Calculated properties

PdYGe (F4̄3m)
functional: r²SCAN
lowest optical phonon at the zone centre (negative if imaginary): 109.2 cm⁻¹

CdHgS2 (P3m1), +1.5% biaxial strain in the (0001) plane
functional: PBE0@PBE
calculated band gap: 1.84 eV

hexagonal La2O3 (P-3m1), +3% biaxial strain in the (0001) plane
functional: HSE06
calculated band gap: 4.93 eV
experiment: unstrained La2O3 (P-3m1): band gap 5.5 eV (optical edge)

Pd₃Mn₃AsP₂ (P6̄)
functional: WC
net magnetic moment: 1.16 μB per atom

GeS, sheet
functional: rSCAN
remark: doubtful: it relaxed to a cell whose proportions differ from the given one's by over 8%
ionization potential: 5.38 eV

Sn₂AuLi (P3̄m1), uniaxial [0001] strain of -1.5%
functional: TPSS
volume: 22.4 Å³ per atom

ordered Ge₀.₅Sn₀.₅PbC (Imm2)
functional: PBE
remark: doubtful: it includes the strain energy of another functional's geometry
formation energy: 1.00 eV per atom

ordered W₀.₅Mo₀.₅S₂ (P6̄m2), +1.5% (0001) biaxial strain
functional: TPSS
calculated smallest direct gap: 1.371 eV
experiment: unstrained W0.5Mo0.5S2 (alloy, P63/mmc): smallest direct gap 1.92 eV (80 K, reflectance)

TiSiC₂ (P6₃mc), uniaxial [0001] strain of -1.5%
functional: PBE
energy relative to the unstrained cell: 2.714 meV/atom
uniaxial stress, positive in tension: -4.725 GPa

MnKP (P4/nmm), external pressure of 2 GPa
functional: PBE
remark: not the ground state
change in volume: -9.903 %

V2MnCoSb2 (R3m)
functional: PBE
volume: 16.4 Å³ per atom

Al₄Cu₃ (C2/m)
functional: PBEsol
density: 4.824 g/cm³
mean distance to the nearest neighbour: 2.441 Å
lattice constant a: 11.44 Å
lattice constant b: 3.902 Å
lattice constant c: 4.917 Å
β of the conventional cell: 110.6 °

Al₂LaYO₆ (P3̄m1)
functional: PBE
formation energy: -3.16 eV per atom

NaVO2 (C2/m)
functional: SevenNet-l3i5 (machine-learned potential)
volume: 11.1 Å³ per atom

tetragonal tin(II) oxide, +3.6% (001) biaxial strain
functional: PBE+D3
volume: 19.3 Å³ per atom
experiment: unstrained SnO (P4/nmm): volume 17.46 Å³/atom (diffraction)

NiIrV₂Si₂ (R3m)
functional: PBEsol
density of states within about 0.2 eV of the Fermi level: 0.832 states/eV per atom
spin polarisation near the Fermi level: 78.06 %
largest spin moment on one atom: 0.696 μB

NiHfGe (F4̄3m)
functional: PBEsol
remark: without LO-TO splitting
highest zone-center phonon frequency: 250 cm⁻¹

cubic lead(II) titanate (Pm3̄m), optimization started from an orthorhombic Pmmm cell
functional: PBE
volume: 12.6 Å³ per atom
experiment: PbTiO3 (P4mm): volume 12.66 Å³/atom (90 K, diffraction)

Re₃B (Cmcm), -1.5% biaxial strain in (001), no Poisson relaxation
functional: PBEsol
density of states within about 0.2 eV of the Fermi level: 0.550 states/eV per atom
energy relative to the unstrained cell: 16.54 meV/atom
mean in-plane stress, positive in tension: -14.83 GPa

BaCsClBr₂ (P4/mmm), same cell size and shape as CsPbClBr₂
functional: PBE
bulk modulus: 31 GPa

NbP (niobium monophosphide) (I4₁md), +1% (001) biaxial strain
functional: PBE
lattice constant a: 3.375 Å
lattice constant c: 11.32 Å
density: 6.382 g/cm³
mean distance to the nearest neighbour: 2.545 Å
shortest distance from P to its first shell of neighbours: 2.545 Å
longest distance from P to its first shell of neighbours: 2.560 Å
experiment: unstrained NbP (I41md): a = 3.331, c = 11.365 Å; unstrained NbP (tetragonal, I41md): density 6.5 g/cm³ (298 K)

rutile-type zirconium(IV) oxide
functional: GW (G0W0@PBE)
calculated band gap: 5.05 eV
experiment: ZrO2 (phase not stated): band gap 5.8 eV

Cd₆S₄SeTe (P3m1)
functional: Stillinger-Weber (force field)
remark: without LO-TO splitting
highest zone-center phonon frequency: 369 cm⁻¹

ordered HgSe₀.₅Te₀.₅ (P4̄m2)
functional: PET-OMAD-S (machine-learned potential)
volume: 31.7 Å³ per atom